{"compound": "AlGa3O8Zn2", "space_group": "R-3m", "system": "neutral antisite Al on the Zn sublattice (Al_Zn), 28 atoms per supercell", "method": "RPBE", "theoretical max. energy gap near EF [eV]": 2.954, "theoretical energy gap between occupied and unoccupied states [eV]": 0.000}
{"compound": "N3NbTa2", "space_group": "P3", "system": "Sb at the Ta position (Sb_Ta) (site 4 of 4), doped with 25% antimony", "method": "r²SCAN", "DOS within ~0.4 eV of EF [states/eV per atom]": 0.290}
{"compound": "rutile germanium dioxide (100)", "system": "d_slab = 6.6 Å", "method": "GGA-PBEsol", "electron affinity [eV]": 6.07}
{"compound": "BaGa4Sn", "space_group": "P3m1", "method": "GGA-PBEsol", "mean atomic volume [Å³ per atom]": 23.5}
{"compound": "Heusler GaLiPd2", "space_group": "Fm-3m", "system": "neutral vacant Ga site (Va_Ga), 32 atoms per supercell", "method": "AM05", "remark": "doubtful", "DOS within ~0.4 eV of EF [states/eV per atom]": 0.295}
{"compound": "C2NbTa (100)", "space_group": "C2/m", "system": "d_slab = 22.4 Å", "method": "GGA-PBE", "average nearest-neighbor distance [Å]": 2.192, "extent of the slab's atomic coordinates along the surface normal [Å]": 20.26, "shortest interatomic distance [Å]": 2.073}
{"compound": "RuTa", "space_group": "R-3m", "method": "GGA-PBEsol", "lattice parameter a [Å]": 2.914, "c-axis lattice parameter [Å]": 12.84, "calculated density [g/cc]": 14.88, "average nearest-neighbor distance [Å]": 2.722, "shortest interatomic distance [Å]": 2.722, "lab value": "RuTa (L1_0, P4/mmm): density 14.83 g/cm³"}
{"compound": "TeO2", "space_group": "P43212", "system": "(001) surface, 9.3 Å film", "method": "GGA-PBEsol", "theoretical band-gap energy [eV]": 2.40, "lab value": "TeO2 (P41212): optical gap 3.69 eV (from a Tauc plot for an indirect gap, at room temperature, by diffuse reflectance, on a powder)"}
{"compound": "BaCaO6Ti2", "space_group": "Amm2", "system": "neutral vacant O site (Va_O) (3-fold site), 30-atom cell, chemical potentials of the pure elements", "method": "r²SCAN", "formation energy E_f [eV]": 5.44}
{"compound": "K5Sr2Bi3", "space_group": "I4/mmm", "method": "PET-OMat-S (machine-learned potential)", "remark": "without LO-TO splitting", "ω_max(Γ) [cm⁻¹]": 121}
{"compound": "AlInP2Sn4", "space_group": "P-6m2", "method": "DFT-LDA", "DOS within ~0.4 eV of EF [states/eV per atom]": 0.429}
{"compound": "O4SiSn", "space_group": "Cmmm", "method": "r²SCAN", "lattice parameter a [Å]": 6.255, "unit-cell edge length b [Å]": 6.426, "c-axis lattice parameter [Å]": 2.950}
{"compound": "SSeSn2Te2", "space_group": "P2/m", "method": "PET-OMAD-S (machine-learned potential)", "remark": "doubtful: it includes the strain energy of another functional's geometry", "excess enthalpy over a mechanical mixture of P2/m Sn2SSe3 and P2/m Sn2STe3 [meV per atom]": 16.69}
{"compound": "LiIr3", "space_group": "Imm2", "system": "(100) surface, 6.7 Å film", "method": "GGA-PBEsol", "surface energy γ [J/m2]": 2.90}
{"compound": "NiCu", "space_group": "C2/m", "method": "DFT-LDA", "remark": "doubtful", "DOS within ~0.2 eV of EF [states/eV per atom]": 1.030}
{"compound": "Bi2Sb4Te9", "system": "neutral antisite Sb on the Te sublattice (Sb_Te) (site 3 of 9) in a sheet, 30 atoms per supercell", "method": "PBE+D3(BJ)", "E_vac − EF [eV]": 5.01}
{"compound": "Al2CoNi", "space_group": "P2_1", "method": "MACE-MPA-0 (machine-learned potential)", "remark": "without LO-TO splitting", "ω_max(Γ) [cm⁻¹]": 364}
{"compound": "ilmenite-type magnesium metastannate (11-20)", "space_group": "R-3", "system": "d_slab = 7.9 Å", "method": "PBE+D3", "remark": "doubtful: it includes the strain energy of another functional's geometry", "surface energy γ [J/m2]": 1.91}
{"compound": "Hf2SSe5Zr", "space_group": "Cm", "system": "two-dimensional (2D) nanosheet, 2-layer-thick film", "method": "DFT-LDA", "theoretical minimum direct energy gap [eV]": 0.620}
{"compound": "rock salt indium nitride (110)", "space_group": "Fm-3m", "system": "d_slab = 11.5 Å", "method": "PBE+D4", "DOS within ~0.2 eV of EF [states/eV per atom]": 0.167}
{"compound": "C2CuN2S2", "system": "Fe at the Cu position (Fe_Cu) in a sheet, 1-in-5 replacement", "method": "RPBE", "remark": "not the ground state; doubtful: it includes the strain energy of another functional's geometry", "substitutional energy [eV]": -0.99}
{"compound": "palladium selenite", "space_group": "P2_1/m", "system": "two-dimensional (2D) nanosheet, 1-layer slab", "method": "DFT-LDA", "electron affinity [eV]": 4.44}
{"compound": "MoS8TaW2", "space_group": "P-6m2", "system": "neutral vacant W site (Va_W), 36-atom cell, chemical potentials of the pure elements", "method": "PBE+D3(BJ)", "formation energy E_f [eV]": 6.46}
{"compound": "SnBi", "space_group": "I-4m2", "system": "(100) surface, 15.5 Å film", "method": "GGA-PBEsol", "E_vac − EF [eV]": 4.07}
{"compound": "ThCr2Si2-type BaRu2As2", "space_group": "I4/mmm", "method": "r²SCAN", "remark": "doubtful: it includes the strain energy of another functional's geometry", "formation energy per atom [eV per atom]": -0.82}
{"compound": "CCrMo3N3", "space_group": "P3m1", "system": "O at the C position (O_C), 1-in-4 replacement", "method": "revTPSS", "remark": "doubtful: it includes the strain energy of another functional's geometry", "substitutional energy [eV]": -1.19}
{"compound": "C15 Co2Ti", "method": "GGA-PBEsol", "DOS within ~0.4 eV of EF [states/eV per atom]": 1.392}
{"compound": "AlIn2P3", "space_group": "P3m1", "system": "S at the P position (S_P) (next to 1 Al and 3 In), 1-in-12 replacement", "method": "RPBE", "remark": "doubtful", "theoretical max. energy gap near EF [eV]": 1.027}
{"compound": "NiAs-type PtSb", "space_group": "P63/mmc", "system": "neutral Sb interstitial, 32-atom cell, Sb-rich", "method": "GGA-PBE", "formation energy E_f [eV]": 3.48}
{"compound": "ScZrGa2Ge2", "space_group": "Amm2", "system": "neutral Ga vacancy (site 1 of 2), 36-atom cell, from the pure elements", "method": "PET-OMat-S (machine-learned potential)", "formation energy E_f [eV]": 0.83}
{"compound": "Fe2Co", "space_group": "Fmmm", "system": "(001) surface, 12.1 Å film", "method": "PW91", "remark": "doubtful: it includes the strain energy of another functional's geometry", "surface energy γ [J/m2]": 2.44}
{"compound": "InSb7", "space_group": "Im-3m", "method": "r²SCAN", "bulk modulus B0 [GPa]": 58}